Computed values

Cs2NpBr6 (Fm-3m), K_{Cs} defect, 1 of 8 replaced by HSE => total magnetization of the cell 12 μB, max. atomic spin moment m_s 3.106 μB
Hf4NbN5 (I4/m), (001)-oriented surface, thickness t = 6.7 Å by HSE => WF 2.05 eV
ordered CdSe0.5Te0.5 (P3m1), Zn_{Cd} defect (next to 1 Se and 3 Te), 1 of 16 replaced by r²SCAN => lattice constant a 4.471 Å, unit-cell edge length c 14.58 Å, avg. dopant–NN distance (4 neighbors) 2.608 Å, ΔV/V (per-atom volumes) -1.333 %
A15 triniobium germanide by HSEsol => V/N 16.5 A^3/atom; vs experiment: volume 17.25 Å³/atom (diffraction)
CsLaIn2I6 (R3) by PET-OMat-S (machine-learned potential) => bulk elastic modulus 8 GPa
BaSr2AlO4F (I4/mcm) by HSEsol => calculated largest E_g near the Fermi energy 6.206 eV, calculated E_LUMO − E_HOMO 6.206 eV
TiN (titanium mononitride), Ni_{Ti} defect, 1 of 16 replaced by r2SCAN+rVV10 => DOS within ~0.4 eV of E_F 0.405 states/eV per atom, spin polarisation near the Fermi level -5.05 %, total magnetization of the cell 1.908 μB, max. atomic spin moment m_s 1.495 μB
BeAg2SnTe4 (I-42m) by GGA-PBEsol => formation energy per atom -0.11 eV atom⁻¹
Au3AgZn4 (R-3m), V_{Au} (q = 0) defect (14-fold site), 32-site supercell by r²SCAN => DOS within ~0.4 eV of E_F 0.240 states/eV per atom
Bi3SbSe3Te3 (Cm), Pb_{Bi} defect (site 2 of 3), 1 of 9 replaced by r2SCAN+D3(BJ) => substitution energy -0.01 eV
Pd7Sn4Pb4 (Pm) by PET-MAD-S 1.6 (machine-learned potential) => speed of sound (shear waves, polycrystal) 1.543 km s⁻¹, θ_D from elastic constants 186.6 K
CrAu8Ag2 (P-1) by HSE (remark: not the ground state) => net magnetic moment μ 0.40 μ_B/atom
RhPt2Al4 (R-3m) by optB88-vdW (remark: doubtful: it includes the strain energy of another functional's geometry) => formation energy per atom -1.03 eV atom⁻¹
TiPd2 (I4/mmm), In_{Pd} defect, 1 of 18 replaced by MACE-MPA-0 (machine-learned potential) => substitution energy 0.25 eV
Co3PdNi2 (P3m1), (11-20) surface, 3.8 Å film by MACE-MPA-0 (machine-learned potential) => E_surf 2.12 J m-2
Ta6FeIr (Pm-3) by r²SCAN => formation energy per atom -0.23 eV atom⁻¹